Computed values

With PBE, we obtain for YInCs2Br6 in Fm-3m a cell volume per atom of 41.1 Å³ per atom.

With PET-OMAD-S (machine-learned potential), we obtain for InGaAlP3 in P3m1 (+2.25% biaxial strain in the (11-20) plane) a cell volume per atom of 22.6 Å³ per atom.

With PET-OMat-S (machine-learned potential), we obtain for Na2MoO4 in Fd-3m a cell volume per atom of 13.9 Å³ per atom. In experiments on Na2MoO4 (Fd-3m), the volume is 13.50 Å³/atom (298 K, diffraction).

With PBEsol, we obtain for ZrHfSiGe in Pmm2 a cell volume per atom of 18.0 Å³ per atom.

With CHGNet 0.3.0 (machine-learned potential), we obtain for NiPt2Fe in Cmmm (biaxial ε_∥ = +2%, (001) plane) a cell volume per atom of 13.7 Å³ per atom.

Calculations on cubic SrSi2 with r2SCAN yield a cell volume per atom of 23.3 Å³ per atom. In the lab, it shows a volume of 23.04 Å³/atom (diffraction).

Calculations on Cr3SiP in P-421m with PBEsol yield a cell volume per atom of 13.1 Å³ per atom.

With PET-MAD-S 1.6 (machine-learned potential), we obtain for cubic CsO4Cl in F-43m a cell volume per atom of 20.2 Å³ per atom. When it is measured, the volume is 21.01 Å³/atom (diffraction).

With RPBE, we obtain for Bi2P2S3 in R-3m a cell volume per atom of 24.5 Å³ per atom.

Calculations on AlSc6B2Sb in P4/mmm with PET-OMAD-S (machine-learned potential) yield a cell volume per atom of 19.3 Å³ per atom.

Calculations on InAlLa2GeSi in Imm2 (uniaxially strained by +1.5% along [100]) with PBEsol yield a cell volume per atom of 23.9 Å³ per atom.

Calculations on AlSb in F-43m with AM05 yield a cell volume per atom of 29.7 Å³ per atom. As measured, it has a volume of 28.86 Å³/atom (diffraction).

With CHGNet 0.3.0 (machine-learned potential), we obtain for ScTaPb2Ge2 in C2 (+1.5% biaxial strain in the (100) plane) a cell volume per atom of 22.1 Å³ per atom.

With LDA, we obtain for ordered Sn0.25Ge0.375Si0.375 in P3m1 a cell volume per atom of 23.4 Å³ per atom.

With rVV10, we obtain for ZnCl2 in R-3m a cell volume per atom of 21.6 Å³ per atom. Experimentally, ZnCl2 (P21/c) has a volume of 25.10 Å³/atom (diffraction).

With optB88-vdW, we obtain for SrRb3 in Pm-3m a cell volume per atom of 78.5 Å³ per atom.